{"compound": "stannite Ag2CoSnS4", "method": "AM05", "remark": "not the ground state", "calculated band gap [eV]": 0.00}
{"compound": "SrCaSn4Se6", "space_group": "C2/m", "method": "HSE03", "remark": "doubtful: the cells may differ in a second way, such as a distortion that only some of them made, so their differences needn't come from the stated change", "calculated band gap [eV]": 0.86}
{"compound": "CsCuCdS2", "space_group": "Cmme", "method": "HSE06", "calculated band gap [eV]": 3.17}
{"compound": "CaIrGe2", "space_group": "R-3m", "system": "at the lattice parameters of SrIrGe2", "method": "HSE12s", "calculated band gap [eV]": 0.00}
{"compound": "IrPdSi", "space_group": "F-43m", "method": "HSE06", "calculated band gap [eV]": 0.00}
{"compound": "delafossite YCuO2", "space_group": "R-3m", "system": "+3% [11-20]/[1-100] shear strain", "experiment": "unstrained YCuO2 (phase not stated): optical gap 3.5 eV", "method": "TASK", "calculated band gap [eV]": 3.45}
{"compound": "InGa4P2Sb3", "space_group": "R3m", "system": "at 4 GPa", "method": "rVV10", "calculated band gap [eV]": 0.00}
{"compound": "NbCo3Al2", "space_group": "P4/mmm", "system": "at 5 GPa", "method": "r2SCAN", "calculated band gap [eV]": 0.00}
{"compound": "MgZn2O3", "space_group": "Pmm2", "experiment": "MgZn2O3 (alloy, P63mc): band gap 3.99 eV (film, optical transmission)", "method": "PBEsol", "calculated band gap [eV]": 1.28}
{"compound": "B4 zinc(II) oxide", "system": "(11-20)-plane biaxial strain: -0.8%", "experiment": "unstrained ZnO (wurtzite, P63mc): band gap 3.2 eV", "method": "DD-r²SCANH", "calculated band gap [eV]": 2.82}
{"compound": "CoNiGe2", "space_group": "Pmc21", "method": "HSE06", "calculated band gap [eV]": 0.00}
{"compound": "Mg2BiS", "space_group": "R-3m", "method": "PBEsol", "calculated band gap [eV]": 0.00}